Relaxed structures from a DFT study of Cd on Mo's site in MoSe2 (P63/mmc)

They can include metastable forms and reference structures, such as a clean host or a free molecule. Learned potentials proposed many of the starting structures, and made any amorphous part.

A periodic cell (CdMo37Se76, charge +1, atomic moments summing to 0.9 μB), relaxed in r2SCAN+rVV10 with forces of up to 0.14 eV/Å left:
114
Lattice="-11.5687 -8.5875 0 -13.2214 5.725 0 -6.6107 0 -13.0926" pbc="T T T"
Se -18.19 -4.524 -11.557
Se -16.362 -7.747 -11.547
Se -24.767 -4.781 -11.489
Se -21.454 -4.788 -11.458
Se -14.925 -4.798 -11.454
Se -9.966 -1.957 -11.488
Se -26.381 -1.938 -11.488
Se -23.128 -1.922 -11.484
Se -13.241 -1.938 -11.487
Se -19.857 -1.829 -11.489
Se -16.515 -1.831 -11.492
Se -24.817 0.935 -11.487
Se -11.622 0.928 -11.488
Se -8.4 0.863 -11.522
Se -21.508 0.966 -11.486
Se -18.195 0.978 -11.488
Se -14.872 0.954 -11.488
Se -19.839 3.821 -11.468
Se -16.487 3.772 -11.49
Mo -14.808 -6.764 -9.822
Cd -18.125 -6.612 -9.811
Mo -26.412 -3.842 -9.819
Mo -23.126 -3.831 -9.818
Mo -13.243 -3.839 -9.819
Mo -19.845 -3.701 -9.819
Mo -16.551 -3.699 -9.817
Mo -24.771 -0.965 -9.818
Mo -11.603 -0.98 -9.818
Mo -8.335 -1.021 -9.818
Mo -21.505 -0.929 -9.817
Mo -18.184 -0.911 -9.818
Mo -14.863 -0.941 -9.82
Mo -9.986 1.841 -9.814
Mo -23.172 1.881 -9.817
Mo -19.852 1.911 -9.818
Mo -16.522 1.892 -9.82
Mo -13.236 1.909 -9.819
Mo -18.121 4.689 -9.816
Se -21.455 -4.787 -8.176
Se -14.925 -4.8 -8.184
Se -23.129 -1.922 -8.151
Se -13.242 -1.938 -8.151
Se -14.873 0.954 -8.151
Se -19.839 3.82 -8.166
Se -16.362 -7.751 -8.088
Se -11.597 -4.79 -8.149
Se -18.187 -4.522 -8.077
Se -9.967 -1.956 -8.147
Se -26.385 -1.937 -8.149
Se -19.856 -1.83 -8.147
Se -16.514 -1.829 -8.146
Se -11.627 0.927 -8.148
Se -8.407 0.863 -8.107
Se -21.508 0.966 -8.149
Se -18.193 0.978 -8.15
Se -16.485 3.769 -8.147
Se -13.199 3.806 -8.148
Se -18.176 -6.678 -4.94
Se -14.867 -6.679 -4.93
Se -11.567 -6.678 -4.922
Se -23.135 -3.814 -4.929
Se -19.834 -3.812 -4.932
Se -16.522 -3.813 -4.933
Se -13.22 -3.819 -4.929
Se -9.917 -3.817 -4.928
Se -21.485 -0.954 -4.927
Se -18.178 -0.953 -4.93
Se -14.872 -0.953 -4.931
Se -11.567 -0.953 -4.932
Se -8.261 -0.957 -4.932
Se -4.957 -0.958 -4.93
Se -19.832 1.91 -4.929
Se -16.526 1.909 -4.929
Se -13.221 1.91 -4.931
Se -9.917 1.91 -4.934
Se -14.873 4.774 -4.928
Mo -13.22 -7.633 -3.265
Mo -21.483 -4.771 -3.272
Mo -18.177 -4.769 -3.278
Mo -14.873 -4.771 -3.272
Mo -11.568 -4.769 -3.266
Mo -8.262 -4.77 -3.27
Mo -23.135 -1.908 -3.265
Mo -19.831 -1.907 -3.271
Mo -16.525 -1.907 -3.272
Mo -13.22 -1.907 -3.273
Mo -9.914 -1.907 -3.272
Mo -6.61 -1.909 -3.269
Mo -18.179 0.955 -3.271
Mo -14.873 0.955 -3.272
Mo -11.567 0.955 -3.273
Mo -8.262 0.955 -3.278
Mo -4.955 0.954 -3.277
Mo -16.525 3.817 -3.27
Mo -13.22 3.817 -3.273
Se -14.876 -6.679 -1.612
Se -11.567 -6.678 -1.603
Se -23.136 -3.821 -1.612
Se -19.829 -3.817 -1.615
Se -16.526 -3.818 -1.615
Se -13.224 -3.813 -1.612
Se -9.913 -3.812 -1.611
Se -6.611 -3.817 -1.611
Se -21.48 -0.953 -1.61
Se -18.177 -0.954 -1.613
Se -14.872 -0.953 -1.614
Se -11.568 -0.953 -1.615
Se -8.262 -0.95 -1.615
Se -4.956 -0.951 -1.613
Se -16.525 1.908 -1.612
Se -13.22 1.91 -1.614
Se -9.913 1.908 -1.616
Se -6.609 1.91 -1.621
Se -14.872 4.769 -1.61

A periodic cell (CdMo37Se76, charge -3, atomic moments summing to 0.9 μB), relaxed in r2SCAN+rVV10:
114
Lattice="-11.5687 -8.5875 0 -13.2214 5.725 0 -6.6107 0 -13.0926" pbc="T T T"
Se -16.369 -7.697 -11.539
Se -14.901 -4.756 -11.454
Se -24.748 -4.747 -11.48
Se -18.175 -4.527 -11.532
Se -26.383 -1.902 -11.491
Se -23.106 -1.883 -11.481
Se -13.251 -1.899 -11.479
Se -9.982 -1.925 -11.498
Se -19.838 -1.784 -11.494
Se -16.519 -1.799 -11.496
Se -8.417 0.883 -11.515
Se -24.811 0.96 -11.482
Se -21.498 1.019 -11.48
Se -18.181 1.032 -11.481
Se -14.871 0.994 -11.488
Se -11.631 0.952 -11.496
Se -16.468 3.821 -11.496
Se -19.834 3.885 -11.452
Se -21.429 -4.764 -11.444
Mo -14.765 -6.681 -9.818
Cd -18.141 -6.616 -9.815
Mo -26.397 -3.805 -9.818
Mo -23.104 -3.789 -9.818
Mo -13.237 -3.804 -9.818
Mo -16.494 -3.652 -9.818
Mo -19.825 -3.638 -9.819
Mo -8.367 -1.017 -9.818
Mo -24.759 -0.949 -9.819
Mo -21.484 -0.878 -9.818
Mo -18.176 -0.862 -9.818
Mo -14.878 -0.891 -9.818
Mo -11.61 -0.949 -9.818
Mo -23.182 1.926 -9.818
Mo -16.499 1.946 -9.818
Mo -13.233 1.931 -9.818
Mo -10.023 1.87 -9.818
Mo -19.838 1.965 -9.818
Mo -18.086 4.723 -9.818
Se -21.429 -4.763 -8.193
Se -14.901 -4.756 -8.181
Se -11.59 -4.766 -8.155
Se -23.106 -1.883 -8.156
Se -13.251 -1.899 -8.157
Se -6.612 -1.841 -8.184
Se -21.498 1.019 -8.157
Se -18.181 1.032 -8.155
Se -13.179 3.841 -8.156
Se -16.367 -7.698 -8.095
Se -18.176 -4.525 -8.103
Se -26.382 -1.902 -8.145
Se -9.982 -1.926 -8.138
Se -19.838 -1.784 -8.143
Se -16.519 -1.799 -8.14
Se -8.418 0.883 -8.121
Se -14.871 0.994 -8.147
Se -11.63 0.952 -8.14
Se -16.467 3.821 -8.14
Se -18.177 -6.679 -4.947
Se -14.868 -6.679 -4.937
Se -11.567 -6.678 -4.923
Se -23.136 -3.813 -4.93
Se -19.835 -3.814 -4.938
Se -16.523 -3.816 -4.939
Se -13.218 -3.819 -4.931
Se -9.918 -3.819 -4.929
Se -21.487 -0.954 -4.929
Se -18.18 -0.955 -4.935
Se -14.871 -0.954 -4.932
Se -11.568 -0.955 -4.934
Se -8.263 -0.956 -4.941
Se -4.956 -0.955 -4.94
Se -19.832 1.908 -4.936
Se -16.527 1.909 -4.933
Se -13.221 1.912 -4.932
Se -9.917 1.911 -4.94
Se -14.872 4.775 -4.931
Mo -13.222 -7.632 -3.264
Mo -21.485 -4.77 -3.27
Mo -18.178 -4.769 -3.281
Mo -14.873 -4.771 -3.271
Mo -11.568 -4.769 -3.262
Mo -8.262 -4.77 -3.272
Mo -23.135 -1.909 -3.262
Mo -19.833 -1.908 -3.271
Mo -16.526 -1.91 -3.274
Mo -13.219 -1.91 -3.27
Mo -9.914 -1.908 -3.273
Mo -6.609 -1.909 -3.274
Mo -18.18 0.954 -3.273
Mo -14.873 0.955 -3.272
Mo -11.568 0.955 -3.274
Mo -8.263 0.955 -3.283
Mo -4.955 0.955 -3.28
Mo -16.526 3.818 -3.272
Mo -13.22 3.818 -3.271
Se -14.878 -6.679 -1.607
Se -11.569 -6.679 -1.597
Se -23.136 -3.818 -1.603
Se -19.829 -3.818 -1.612
Se -16.527 -3.819 -1.613
Se -13.223 -3.816 -1.604
Se -9.912 -3.814 -1.605
Se -6.609 -3.815 -1.609
Se -21.481 -0.953 -1.603
Se -18.178 -0.955 -1.612
Se -14.874 -0.954 -1.612
Se -11.566 -0.953 -1.61
Se -8.26 -0.951 -1.616
Se -4.958 -0.951 -1.613
Se -16.527 1.909 -1.612
Se -13.22 1.909 -1.609
Se -9.913 1.906 -1.615
Se -6.61 1.91 -1.622
Se -14.875 4.77 -1.605

A periodic cell (CdMo17Se36, charge +1, net moment 1 μB), relaxed in HSE06:
54
Lattice="9.916 0 0 4.958 8.5875 0 0 0 13.0926" pbc="T T T"
Se 9.849 4.063 1.546
Se 8.276 6.7 1.539
Se 1.826 0.783 1.552
Se 4.987 0.931 1.591
Se 8.227 0.919 1.626
Se 3.232 3.778 1.649
Se 6.591 3.809 1.632
Se 4.945 6.647 1.623
Se 11.551 6.709 1.591
Mo 3.352 1.808 3.252
Mo 6.543 1.897 3.274
Cd 10.058 2.003 3.27
Mo 4.921 4.743 3.26
Mo 8.182 4.909 3.258
Mo 11.504 4.867 3.26
Mo 6.675 7.494 3.261
Mo 9.907 7.634 3.26
Mo 13.186 7.571 3.257
Se 4.959 0.927 4.933
Se 8.206 0.919 4.906
Se 3.23 3.775 4.866
Se 6.59 3.818 4.897
Se 4.942 6.649 4.895
Se 11.556 6.712 4.928
Se 1.817 0.778 4.969
Se 9.857 4.068 4.978
Se 8.28 6.692 4.979
Se 3.304 1.906 8.169
Se 6.61 1.905 8.168
Se 9.917 1.908 8.167
Se 4.951 4.767 8.168
Se 8.257 4.769 8.171
Se 11.569 4.771 8.168
Se 6.606 7.628 8.172
Se 9.916 7.634 8.171
Se 13.22 7.634 8.169
Mo 1.655 0.956 9.804
Mo 4.962 0.957 9.804
Mo 8.269 0.958 9.803
Mo 3.307 3.818 9.805
Mo 6.61 3.818 9.803
Mo 9.918 3.821 9.803
Mo 4.958 6.679 9.805
Mo 8.265 6.681 9.804
Mo 11.573 6.682 9.804
Se 3.305 1.905 11.44
Se 6.611 1.906 11.438
Se 9.916 1.909 11.439
Se 4.953 4.766 11.44
Se 8.257 4.769 11.435
Se 11.567 4.77 11.439
Se 6.606 7.628 11.437
Se 9.917 7.632 11.437
Se 13.219 7.633 11.439

A periodic cell (CdMo17Se36), relaxed in HSE06:
54
Lattice="9.916 0 0 4.958 8.5875 0 0 0 13.0926" pbc="T T T"
Se 1.832 0.782 1.546
Se 8.285 6.694 1.538
Se 4.978 0.943 1.609
Se 8.193 0.905 1.588
Se 6.601 3.809 1.634
Se 9.861 4.066 1.551
Se 4.947 6.661 1.63
Se 11.566 6.706 1.606
Se 3.238 3.779 1.663
Mo 3.351 1.804 3.263
Mo 6.561 1.891 3.258
Cd 10.066 2.006 3.26
Mo 4.936 4.752 3.261
Mo 8.18 4.923 3.263
Mo 11.503 4.866 3.264
Mo 6.692 7.479 3.258
Mo 9.91 7.633 3.261
Mo 13.188 7.585 3.257
Se 4.984 0.942 4.913
Se 8.204 0.911 4.921
Se 3.241 3.779 4.864
Se 6.602 3.807 4.888
Se 4.947 6.664 4.888
Se 11.57 6.711 4.915
Se 1.831 0.782 4.972
Se 9.863 4.072 4.981
Se 8.284 6.697 4.984
Se 3.305 1.905 8.167
Se 6.609 1.906 8.167
Se 9.916 1.907 8.166
Se 4.952 4.767 8.167
Se 8.257 4.769 8.169
Se 11.568 4.77 8.166
Se 6.606 7.629 8.171
Se 9.916 7.635 8.169
Se 13.22 7.633 8.166
Mo 1.656 0.955 9.804
Mo 4.961 0.958 9.803
Mo 8.266 0.956 9.803
Mo 3.305 3.816 9.803
Mo 6.609 3.817 9.803
Mo 9.918 3.821 9.802
Mo 4.957 6.678 9.803
Mo 8.264 6.681 9.803
Mo 11.573 6.681 9.802
Se 3.304 1.905 11.44
Se 6.611 1.905 11.44
Se 9.915 1.908 11.44
Se 4.952 4.766 11.439
Se 8.259 4.768 11.434
Se 11.567 4.77 11.438
Se 6.607 7.628 11.437
Se 9.917 7.631 11.437
Se 13.219 7.632 11.439

A periodic cell (CdMo17Se36, charge -1, net moment 1 μB), relaxed in HSE06:
54
Lattice="9.916 0 0 4.958 8.5875 0 0 0 13.0926" pbc="T T T"
Se 1.806 0.829 1.554
Se 4.961 0.943 1.612
Se 8.147 0.885 1.578
Se 9.891 4.022 1.556
Se 4.958 6.687 1.648
Se 8.288 6.698 1.579
Se 11.559 6.696 1.605
Se 3.277 3.8 1.661
Se 6.624 3.809 1.656
Mo 3.366 1.853 3.27
Mo 6.541 1.873 3.27
Cd 9.979 1.956 3.272
Mo 4.952 4.768 3.27
Mo 8.248 4.895 3.271
Mo 11.552 4.863 3.27
Mo 6.69 7.555 3.268
Mo 9.912 7.631 3.269
Mo 13.163 7.584 3.269
Se 4.962 0.942 4.928
Se 3.277 3.8 4.879
Se 6.624 3.809 4.884
Se 4.959 6.687 4.89
Se 11.559 6.696 4.934
Se 1.806 0.829 4.983
Se 8.146 0.886 4.961
Se 9.892 4.025 4.989
Se 8.287 6.699 4.96
Se 3.305 1.908 8.179
Se 6.61 1.907 8.179
Se 9.916 1.908 8.178
Se 4.956 4.77 8.178
Se 8.26 4.77 8.179
Se 11.569 4.771 8.178
Se 6.608 7.632 8.181
Se 9.916 7.636 8.182
Se 13.221 7.635 8.178
Mo 1.657 0.956 9.817
Mo 4.961 0.96 9.817
Mo 8.266 0.957 9.816
Mo 3.307 3.819 9.816
Mo 6.612 3.818 9.816
Mo 9.919 3.822 9.815
Mo 4.96 6.681 9.816
Mo 8.264 6.681 9.816
Mo 11.574 6.681 9.815
Se 3.305 1.908 11.454
Se 6.612 1.907 11.455
Se 9.916 1.909 11.454
Se 4.957 4.769 11.454
Se 8.261 4.769 11.451
Se 11.569 4.771 11.452
Se 6.609 7.631 11.452
Se 9.917 7.632 11.451
Se 13.221 7.633 11.453

A periodic cell (CdMo17Se36, charge -3, net moment 1 μB), relaxed in HSE06 with forces of up to 0.11 eV/Å left:
54
Lattice="9.916 0 0 4.958 8.5875 0 0 0 13.0926" pbc="T T T"
Se 1.809 0.857 1.556
Se 8.158 0.9 1.597
Se 4.968 0.953 1.599
Se 9.898 3.998 1.553
Se 8.296 6.696 1.591
Se 11.549 6.702 1.586
Se 3.283 3.821 1.666
Se 6.611 3.833 1.652
Se 4.959 6.729 1.673
Mo 3.397 1.877 3.274
Mo 6.525 1.905 3.269
Cd 9.999 1.966 3.276
Mo 4.951 4.792 3.272
Mo 8.232 4.883 3.271
Mo 11.564 4.893 3.271
Mo 6.726 7.585 3.274
Mo 9.919 7.632 3.272
Mo 13.116 7.592 3.274
Se 8.159 0.898 4.946
Se 4.974 0.952 4.944
Se 3.282 3.823 4.878
Se 6.613 3.831 4.887
Se 4.958 6.726 4.876
Se 1.816 0.854 4.995
Se 9.897 3.998 4.99
Se 8.297 6.693 4.952
Se 11.548 6.699 4.958
Se 3.305 1.908 8.172
Se 6.611 1.906 8.172
Se 9.916 1.909 8.173
Se 4.956 4.773 8.173
Se 8.261 4.77 8.172
Se 11.567 4.77 8.171
Se 6.608 7.632 8.172
Se 9.914 7.636 8.176
Se 13.22 7.637 8.169
Mo 1.66 0.954 9.814
Mo 4.961 0.961 9.817
Mo 8.265 0.957 9.815
Mo 3.306 3.819 9.815
Mo 6.613 3.818 9.815
Mo 9.918 3.825 9.815
Mo 4.96 6.684 9.815
Mo 8.261 6.68 9.815
Mo 11.575 6.68 9.814
Se 3.303 1.907 11.459
Se 6.614 1.906 11.461
Se 9.917 1.908 11.455
Se 4.957 4.771 11.457
Se 8.26 4.769 11.457
Se 11.568 4.771 11.457
Se 6.61 7.633 11.458
Se 9.916 7.631 11.454
Se 13.219 7.636 11.458

A periodic cell (CdMo17Se36, charge -4), relaxed in HSE06:
54
Lattice="9.916 0 0 4.958 8.5875 0 0 0 13.0926" pbc="T T T"
Se 9.903 3.997 1.547
Se 1.781 0.859 1.562
Se 4.966 0.936 1.575
Se 8.144 0.882 1.563
Se 6.616 3.813 1.642
Se 8.277 6.694 1.602
Se 11.562 6.705 1.582
Se 3.276 3.796 1.657
Se 4.96 6.679 1.651
Mo 3.4 1.848 3.264
Mo 6.508 1.88 3.257
Cd 9.942 1.939 3.262
Mo 4.95 4.761 3.262
Mo 8.247 4.862 3.258
Mo 11.563 4.88 3.259
Mo 6.675 7.566 3.267
Mo 9.921 7.638 3.262
Mo 13.155 7.552 3.268
Se 4.973 0.935 4.947
Se 3.273 3.8 4.867
Se 6.621 3.812 4.871
Se 4.959 6.674 4.885
Se 8.28 6.689 4.922
Se 11.558 6.696 4.943
Se 1.791 0.854 4.972
Se 8.146 0.878 4.962
Se 9.902 3.987 4.968
Se 3.306 1.907 8.157
Se 6.614 1.902 8.156
Se 9.919 1.911 8.16
Se 4.96 4.772 8.154
Se 8.261 4.769 8.157
Se 11.569 4.769 8.157
Se 6.607 7.629 8.155
Se 9.917 7.635 8.161
Se 13.222 7.638 8.15
Mo 1.661 0.949 9.799
Mo 4.962 0.961 9.803
Mo 8.266 0.955 9.801
Mo 3.311 3.819 9.801
Mo 6.612 3.814 9.801
Mo 9.917 3.828 9.804
Mo 4.958 6.682 9.802
Mo 8.26 6.679 9.802
Mo 11.577 6.679 9.8
Se 3.304 1.906 11.447
Se 9.92 1.909 11.443
Se 4.961 4.77 11.449
Se 8.257 4.769 11.445
Se 11.571 4.771 11.445
Se 6.609 7.633 11.447
Se 9.919 7.632 11.442
Se 13.22 7.637 11.446
Se 6.616 1.903 11.452

A periodic cell (CdMo17Se36, charge +2), relaxed in HSE06:
54
Lattice="9.916 0 0 4.958 8.5875 0 0 0 13.0926" pbc="T T T"
Se 1.856 0.805 1.546
Se 8.231 0.888 1.607
Se 5.027 0.954 1.625
Se 9.853 4.058 1.558
Se 4.981 6.662 1.625
Se 8.288 6.722 1.56
Se 11.55 6.678 1.603
Se 3.263 3.793 1.657
Se 6.619 3.799 1.66
Mo 13.192 7.598 3.216
Mo 3.354 1.83 3.253
Mo 6.575 1.892 3.331
Cd 10.064 2.003 3.269
Mo 4.948 4.759 3.273
Mo 8.212 4.916 3.267
Mo 11.528 4.859 3.287
Mo 6.704 7.512 3.282
Mo 9.928 7.644 3.273
Se 4.939 0.945 4.939
Se 8.196 0.946 4.941
Se 3.26 3.793 4.884
Se 6.617 3.841 4.921
Se 4.946 6.682 4.889
Se 11.599 6.741 4.924
Se 1.811 0.782 4.981
Se 9.894 4.078 4.998
Se 8.309 6.688 4.987
Se 3.319 1.914 8.19
Se 6.625 1.905 8.182
Se 9.928 1.912 8.187
Se 4.963 4.777 8.187
Se 8.271 4.777 8.188
Se 11.58 4.779 8.185
Se 6.617 7.634 8.191
Se 9.927 7.641 8.189
Se 13.234 7.642 8.188
Mo 1.669 0.966 9.822
Mo 4.978 0.965 9.82
Mo 8.278 0.963 9.819
Mo 3.318 3.825 9.82
Mo 6.625 3.825 9.812
Mo 9.934 3.828 9.816
Mo 4.97 6.69 9.826
Mo 8.277 6.689 9.818
Mo 11.586 6.694 9.819
Se 6.625 1.916 11.45
Se 8.267 4.777 11.446
Se 11.58 4.779 11.448
Se 6.621 7.636 11.448
Se 9.927 7.639 11.449
Se 3.318 1.913 11.453
Se 9.926 1.917 11.451
Se 4.967 4.772 11.451
Se 13.226 7.647 11.456

A periodic cell (CdMo17Se36, charge +2), relaxed in HSE06 with forces of up to 0.15 eV/Å left:
54
Lattice="9.916 0 0 4.958 8.5875 0 0 0 13.0926" pbc="T T T"
Se 1.844 0.799 1.566
Se 5.011 0.935 1.595
Se 8.226 0.919 1.631
Se 6.612 3.819 1.647
Se 9.877 4.078 1.561
Se 4.962 6.653 1.638
Se 8.299 6.707 1.558
Se 11.571 6.723 1.602
Se 3.251 3.79 1.665
Mo 3.376 1.816 3.261
Mo 6.556 1.902 3.282
Cd 10.056 2.002 3.263
Mo 4.944 4.756 3.274
Mo 8.204 4.913 3.272
Mo 11.526 4.884 3.278
Mo 6.689 7.511 3.269
Mo 9.932 7.649 3.273
Mo 13.203 7.576 3.277
Se 8.222 0.922 4.908
Se 3.251 3.785 4.874
Se 6.609 3.828 4.907
Se 4.964 6.657 4.909
Se 11.572 6.726 4.949
Se 1.831 0.803 4.972
Se 4.976 0.934 4.952
Se 9.882 4.069 4.987
Se 8.295 6.708 4.984
Se 3.315 1.915 8.19
Se 6.622 1.916 8.188
Se 9.929 1.917 8.188
Se 4.965 4.776 8.187
Se 8.27 4.778 8.191
Se 11.579 4.779 8.188
Se 6.618 7.638 8.191
Se 9.927 7.641 8.191
Se 13.233 7.642 8.189
Mo 1.669 0.963 9.82
Mo 4.974 0.966 9.819
Mo 8.283 0.968 9.819
Mo 3.32 3.827 9.82
Mo 6.623 3.827 9.818
Mo 9.93 3.829 9.819
Mo 4.972 6.687 9.819
Mo 8.277 6.69 9.819
Mo 11.587 6.689 9.819
Se 6.623 1.914 11.448
Se 8.27 4.775 11.447
Se 11.58 4.776 11.45
Se 6.62 7.636 11.448
Se 9.929 7.638 11.446
Se 13.234 7.638 11.448
Se 3.317 1.912 11.451
Se 9.929 1.916 11.451
Se 4.967 4.774 11.45

A periodic cell (CdMo17Se36, charge -2), relaxed in HSE06:
54
Lattice="9.916 0 0 4.958 8.5875 0 0 0 13.0926" pbc="T T T"
Se 1.798 0.837 1.571
Se 8.107 0.853 1.572
Se 4.943 0.954 1.627
Se 3.312 3.827 1.649
Se 9.899 3.991 1.584
Se 8.3 6.69 1.579
Se 11.547 6.672 1.597
Se 6.63 3.816 1.65
Se 4.963 6.72 1.66
Mo 3.355 1.913 3.268
Mo 6.531 1.897 3.27
Cd 9.927 1.912 3.272
Mo 4.974 4.79 3.269
Mo 11.589 4.847 3.269
Mo 8.254 4.891 3.269
Mo 6.732 7.561 3.269
Mo 9.91 7.613 3.269
Mo 13.13 7.561 3.269
Se 4.942 0.952 4.911
Se 3.311 3.827 4.888
Se 6.63 3.816 4.889
Se 4.964 6.72 4.879
Se 11.547 6.67 4.94
Se 1.799 0.836 4.965
Se 8.105 0.852 4.968
Se 9.899 3.993 4.96
Se 8.301 6.69 4.958
Se 3.306 1.91 8.177
Se 6.611 1.908 8.176
Se 9.917 1.908 8.177
Se 4.959 4.772 8.177
Se 8.263 4.771 8.177
Se 11.569 4.77 8.175
Se 6.61 7.633 8.178
Se 9.917 7.637 8.18
Se 13.221 7.635 8.175
Mo 1.659 0.957 9.817
Mo 4.961 0.962 9.817
Mo 8.264 0.956 9.816
Mo 3.308 3.82 9.816
Mo 6.615 3.819 9.816
Mo 9.92 3.823 9.816
Mo 4.961 6.684 9.816
Mo 8.265 6.682 9.816
Mo 11.575 6.681 9.816
Se 3.305 1.909 11.458
Se 6.612 1.907 11.458
Se 9.916 1.909 11.455
Se 4.959 4.771 11.456
Se 8.263 4.77 11.455
Se 11.57 4.771 11.455
Se 6.611 7.633 11.456
Se 9.919 7.633 11.453
Se 13.221 7.634 11.456

A periodic cell (CdMo17Se36, charge -2), relaxed in HSE06:
54
Lattice="9.916 0 0 4.958 8.5875 0 0 0 13.0926" pbc="T T T"
Se 1.808 0.845 1.553
Se 4.964 0.94 1.602
Se 8.153 0.89 1.594
Se 9.9 4.01 1.552
Se 8.287 6.693 1.582
Se 11.553 6.697 1.602
Se 3.275 3.801 1.667
Se 6.62 3.81 1.654
Se 4.953 6.697 1.657
Mo 3.378 1.842 3.27
Mo 6.533 1.877 3.268
Cd 9.982 1.952 3.271
Mo 4.955 4.77 3.269
Mo 8.24 4.885 3.27
Mo 11.545 4.869 3.269
Mo 6.702 7.555 3.269
Mo 9.913 7.634 3.269
Mo 13.148 7.581 3.271
Se 4.967 0.939 4.937
Se 8.153 0.887 4.946
Se 3.275 3.802 4.872
Se 6.62 3.809 4.883
Se 4.953 6.696 4.883
Se 11.552 6.694 4.937
Se 1.81 0.844 4.986
Se 9.899 4.01 4.988
Se 8.288 6.692 4.956
Se 3.305 1.908 8.176
Se 6.61 1.907 8.176
Se 9.916 1.908 8.177
Se 4.956 4.771 8.176
Se 8.261 4.77 8.177
Se 11.568 4.771 8.175
Se 6.609 7.633 8.177
Se 9.915 7.636 8.179
Se 13.22 7.635 8.174
Mo 1.658 0.955 9.816
Mo 4.961 0.96 9.817
Mo 8.265 0.956 9.816
Mo 3.307 3.819 9.816
Mo 6.612 3.818 9.816
Mo 9.918 3.823 9.816
Mo 4.959 6.682 9.816
Mo 8.264 6.681 9.816
Mo 11.574 6.681 9.815
Se 3.304 1.907 11.458
Se 6.612 1.907 11.458
Se 9.916 1.908 11.455
Se 4.957 4.77 11.456
Se 8.261 4.769 11.454
Se 11.569 4.771 11.456
Se 6.609 7.632 11.456
Se 9.917 7.632 11.453
Se 13.22 7.634 11.456

A periodic cell (CdMo17Se36, net moment 2 μB), relaxed in HSE06:
54
Lattice="9.916 0 0 4.958 8.5875 0 0 0 13.0926" pbc="T T T"
Se 1.805 0.82 1.563
Se 4.961 0.934 1.596
Se 8.169 0.892 1.624
Se 9.884 4.029 1.56
Se 4.963 6.679 1.641
Se 8.292 6.701 1.573
Se 11.542 6.694 1.586
Se 3.277 3.803 1.658
Se 6.62 3.813 1.651
Mo 3.368 1.859 3.267
Mo 6.532 1.886 3.273
Cd 10.005 1.978 3.272
Mo 4.951 4.766 3.27
Mo 8.236 4.9 3.271
Mo 11.556 4.866 3.271
Mo 6.695 7.539 3.27
Mo 9.913 7.633 3.269
Mo 13.161 7.562 3.263
Se 4.953 0.932 4.943
Se 8.166 0.895 4.919
Se 3.278 3.801 4.881
Se 6.619 3.816 4.892
Se 4.96 6.681 4.893
Se 1.803 0.817 4.972
Se 9.887 4.035 4.983
Se 8.294 6.699 4.967
Se 11.551 6.703 4.951
Se 3.304 1.908 8.181
Se 6.61 1.907 8.181
Se 9.916 1.908 8.178
Se 4.955 4.769 8.179
Se 8.259 4.77 8.182
Se 11.568 4.77 8.18
Se 6.607 7.63 8.183
Se 9.915 7.635 8.183
Se 13.221 7.634 8.181
Mo 1.655 0.957 9.816
Mo 4.961 0.959 9.817
Mo 8.268 0.958 9.816
Mo 3.308 3.819 9.816
Mo 6.611 3.819 9.816
Mo 9.918 3.82 9.815
Mo 4.96 6.68 9.817
Mo 8.264 6.681 9.816
Mo 11.572 6.681 9.816
Se 8.259 4.769 11.45
Se 6.608 7.63 11.45
Se 9.916 7.632 11.449
Se 3.304 1.908 11.453
Se 6.611 1.907 11.452
Se 9.916 1.909 11.454
Se 4.956 4.768 11.453
Se 11.568 4.77 11.451
Se 13.22 7.633 11.451

A periodic cell (CdMo17Se36, charge -1, net moment 3 μB), relaxed in HSE06:
54
Lattice="9.916 0 0 4.958 8.5875 0 0 0 13.0926" pbc="T T T"
Se 1.802 0.843 1.548
Se 4.974 0.944 1.613
Se 8.154 0.882 1.57
Se 9.892 4.007 1.553
Se 4.96 6.687 1.65
Se 8.282 6.695 1.599
Se 11.557 6.693 1.609
Se 3.279 3.805 1.656
Se 6.623 3.809 1.656
Mo 3.363 1.858 3.265
Mo 6.548 1.874 3.277
Cd 9.969 1.95 3.271
Mo 4.949 4.764 3.27
Mo 8.256 4.861 3.271
Mo 11.554 4.851 3.273
Mo 6.682 7.581 3.269
Mo 9.918 7.636 3.27
Mo 13.159 7.593 3.263
Se 4.959 0.941 4.927
Se 3.28 3.802 4.882
Se 6.62 3.814 4.891
Se 4.956 6.691 4.884
Se 8.283 6.693 4.94
Se 11.565 6.702 4.929
Se 1.793 0.841 4.984
Se 8.148 0.89 4.971
Se 9.898 4.013 4.994
Se 3.305 1.908 8.179
Se 6.61 1.907 8.178
Se 9.916 1.908 8.179
Se 4.956 4.771 8.178
Se 8.261 4.771 8.178
Se 11.569 4.771 8.178
Se 6.608 7.632 8.179
Se 9.915 7.634 8.18
Se 13.222 7.634 8.178
Mo 1.658 0.956 9.816
Mo 4.962 0.959 9.816
Mo 8.267 0.957 9.816
Mo 3.308 3.819 9.816
Mo 6.613 3.819 9.815
Mo 9.919 3.823 9.815
Mo 4.96 6.682 9.817
Mo 8.264 6.681 9.816
Mo 11.574 6.682 9.815
Se 3.305 1.907 11.455
Se 6.612 1.908 11.454
Se 9.916 1.909 11.453
Se 4.957 4.769 11.454
Se 8.261 4.77 11.452
Se 11.569 4.771 11.453
Se 6.609 7.632 11.454
Se 9.916 7.632 11.452
Se 13.22 7.634 11.454
